Formula  Space group  Case  Functional  Result  measured
La3Ta2N3O4  I-4m2  -2.25% uniaxial strain along [110]  r2SCAN meta-GGA  density of states within about 0.4 eV of the Fermi level 0.253 states/eV per atom; energy relative to the unstrained cell 4.623 meV/atom; uniaxial stress, positive in tension -4.634 GPa  -
Ru₃Ir intermetallic  Imm2, #44  +0.8% biaxial strain parallel to (100)  CHGNet 0.3.0 (machine-learned potential)  volume 14 Å³ per atom  -
rutile tin dioxide  P4₂/mnm, #136  at 5 GPa  PET-OMat-S (machine-learned potential)  elastic constant C11 -405.9 GPa; elastic constant C12 808.4 GPa; elastic constant C13 148.4 GPa; elastic constant C33 397.8 GPa; elastic constant C44 89.69 GPa  SnO2 (P42/mnm) at ambient pressure: C11 = 261.7 GPa (single crystal), C12 = 177.2 GPa (single crystal), C44 = 103.7 GPa (single crystal); SnO2 (cassiterite (rutile structure), P42/mnm) at ambient pressure: C13 = 155.5 GPa (298 K), C33 = 449.6 GPa (298 K)
tantalum iridium sulfide TaIrS₄  Pmn2₁, #31  -  PET-MAD-S 1.6+D3(BJ) (machine-learned potential)  volume 19 Å³ per atom  -